[PET-MAD-S 1.6+D3(BJ) (machine-learned potential)] TiO2 [P3121], -0.5% uniaxial strain along [11-20]: cell volume per atom = 19.6 Å^3/atom [experimental value: unstrained TiO2 (P42/mnm): volume = 10.41 Å³/atom (diffraction)]
[rev-vdW-DF2] ZnCd2SnO5 [P3m1]: ΔHf = -1.17 eV/atom